DFT results

In experiments on KF·4H2O (P21/c), the volume is 10.71 Å³/atom (diffraction). At the r2SCAN+rVV10 level, KF·4H2O (P21/c) shows a volume of 10 Å³/atom.

According to DFT-LDA, the scandium germanide ScGe2 (Cmcm) has a volume of 17 Å³/atom.

At the DFT (PBEsol) level, the scandium zirconium tungsten nitride Sc5Zr2WN8 (C2/m) shows a volume of 11 Å³/atom.

According to DFT (r2SCAN), the Mn-Fe-Hg compound MnFe4Hg (Cmcm) has a volume of 14 Å³/atom.